| formula | symmetry | case | theory | mean atomic volume [A^3/atom] | lab value |
|---|---|---|---|---|---|
| zinc-blende BN | - | - | DFT-PBE | 6.0 | volume = 5.91 Å³/atom (diffraction) |
| MoWC$_2$ (molybdenum tungsten carbide) | R-3m | - | DFT-r2SCAN | 10.4 | - |
| wurtzite GaN | P63mc | -2% uniaxial strain along [0001] | Stillinger-Weber (force field) | 11.4 | unstrained GaN (P63mc): volume = 11.52 Å³/atom (diffraction) |
| B2 TiRu | Pm-3m | under 6 GPa | DFT-PBE | 14.3 | TiRu (Pm-3m) at ambient pressure: volume = 14.42 Å³/atom (diffraction) |
| NaCl-type AgCl | - | under 6 GPa | PBE+D3(BJ) | 19.2 | AgCl (Fm-3m) at ambient pressure: volume = 21.33 Å³/atom (diffraction) |
| CuAl$_3$ intermetallic | P4/mmm | - | DFT-PBEsol | 14.7 | - |
| Ga4P3N | P-43m | - | PET-OMAD-S (machine-learned potential) | 17.6 | - |
| β-brass (CuZn) | - | - | DFT-r2SCAN | 12.4 | volume = 12.77 Å³/atom (diffraction) |
| CaPb$_2$P$_2$ (calcium lead phosphide) | P-3m1 | - | DFT-r2SCAN | 28.0 | - |
| NaSbF$_6$ | Fm-3m | +1.5% [111] uniaxial strain | PET-OMat-S (machine-learned potential) | 19.0 | unstrained NaSbF6 (Fm-3m): volume = 17.13 Å³/atom (diffraction) |
| TiTaCN | P4/mmm | - | DFT-PBE | 10.4 | - |
| D022 NbAl$_3$ | - | under 5 GPa | DFT-r2SCAN | 15.2 | - |
| Pt$_2$In$_3$ intermetallic | P-3m1 | - | DFT-PBEsol | 19.8 | - |
| L10 TiAl | - | - | PET-MAD-S 1.6 (machine-learned potential) | 16.1 | - |
| LiGaO$_2$ (lithium gallium oxide) | I4$_1$/amd | - | rev-vdW-DF2 | 9.0 | LiGaO2 (Pna21): volume = 10.75 Å³/atom (diffraction) |
| half-Heusler ScNiBi | F-43m | - | DFT-PBEsol | 19.5 | - |
| SnGeSi4 | I-4m2 | +1.5% biaxial strain in the (001) plane | DFT-PBE | 23.6 | - |
| Pd$_3$Cu$_3$Sn$_2$ intermetallic | P-6m2 | - | DFT-r2SCAN | 15.2 | - |
| NbVN2 | P-6m2 | - | DFT-r2SCAN | 9.6 | - |
| Cs2AgSbCl6 double perovskite | Fm-3m | at 2 GPa | DFT-PBEsol | 27.9 | Cs2AgSbCl6 (Fm-3m) at ambient pressure: volume = 30.32 Å³/atom (213 K, diffraction) |
| zinc-blende AlSb | - | - | DFT-PBEsol | 29.2 | volume = 28.86 Å³/atom (diffraction) |
| NiAs-type SnCu | - | - | DFT-r2SCAN | 18.6 | volume = 19.33 Å³/atom (diffraction) |
| diamond (C) | - | under 9 GPa | SCC-DFTB (tight binding) | 5.5 | C (Fd-3m) at ambient pressure: volume = 5.67 Å³/atom (diffraction) |
| SrGaSnH (strontium gallium tin hydride) | P3m1 | - | PW91 | 22.7 | volume = 22.59 Å³/atom (diffraction) |